First-principles data

Calculations on Ag substituting for Sn (Ag_{Sn}) in Ti2Sn (P63/mmc) (1 of 12 replaced) with HSE yield a density of electronic states g(E) within roughly 0.4 eV on either side of the Fermi level of 0.524 states/eV per atom.

Calculations on C14 Laves phase GdOs2 with r²SCAN yield a mean atomic volume of 18.1 Å³/atom. In experiments on GdOs2 (P63/mmc), the volume is 18.05 Å³/atom (diffraction).

Calculations on SnMoSe3Te (Pm) with r2SCAN+rVV10 yield an a of 6.643 Å, a cell parameter along the b axis of 3.551 Å, a c-axis lattice parameter of 6.732 Å, a density of 6.428 g/cm³, an average nearest-neighbour interatomic distance of 2.610 Å and a conventional-cell β of 109.6 deg.

Calculations on neutral Li at an interstitial site (Li_{i}) in Cu2HfAs2 (P-3m1) (relative to the pure elements, supercell of 30 atoms) with TM (remark: doubtful: it includes the strain energy of another functional's geometry) yield a defect formation enthalpy ΔHf of -0.63 eV.

Calculations on a neutral Ta vacancy (3-fold site) in Ta4IrC2 (P21/m) (28-atom cell) with HSE yield a density of electronic states g(E) within roughly 0.4 eV on either side of the Fermi level of 0.370 states/eV per atom.

Calculations on BaTa2O6 (C2/m) with GGA-PBEsol (remark: without LO-TO splitting) yield a highest Γ-point phonon frequency of 835 cm-1.

Calculations on CaPtGa(11-20) surface (P-6m2) (6.4 Å thick film) with HISS (remark: doubtful: it includes the strain energy of another functional's geometry) yield an E_surf of 1.10 J m⁻².

With HSE, we obtain for Ti4CP2N(11-20) surface (P-3m1) (7.8 Å thick film) (remark: doubtful: it includes the strain energy of another functional's geometry) an E_surf of 2.24 J m⁻².

Calculations on Mo2Pd3 (I4/mmm) with PBEsol+DMFT yield a calculated bandgap of 0.00 eV.

Calculations on In substituting for Ge (In_{Ge}) in Zr5TaGe4 (P4/m) (1 of 12 replaced) with GGA-PBEsol yield a substitutional energy of 1.96 eV.

Calculations on Si substituting for Ge (3-fold site) in GeC (P-6m2) (1 in 16) with HISS+SOC yield a calculated largest spacing between adjacent energy levels near the Fermi level of 1.523 eV and a calculated electronic gap between occupied and empty levels of 1.523 eV.

With AM05, we obtain for InGa2BP4 (Pm) (remark: doubtful: it includes the strain energy of another functional's geometry) an alloy formation enthalpy from the Pmm2 parent compounds Ga3BP4 and In3BP4 of 22.76 meV atom⁻¹.

With DFT-LDA, we obtain for Mg3Sn5O8 (Cmm2) an orientationally averaged effective hole mass (harmonic average) of 0.605 m₀.

Calculations on Al substituting for Ga (Al_{Ga}) in Hf4FeGa (P4/mcc) (1 of 4 replaced) with r2SCAN+rVV10 (remark: doubtful: it includes the strain energy of another functional's geometry) yield a substitutional energy of 0.48 eV.

Calculations on Ba3SrSn2O8 (Amm2) with GGA-PBEsol (remark: doubtful) yield an orientationally averaged effective hole mass (harmonic average) of 1.414 m₀.

With HSE, we obtain for Na substituting for Ca (Na_{Ca}) (next to 8 In, 3 Pt and 2 Sn) in Ca2Pt2In3Sn (Cm) (1 of 8 replaced) (remark: doubtful: it includes the strain energy of another functional's geometry) a substitutional energy of 1.24 eV.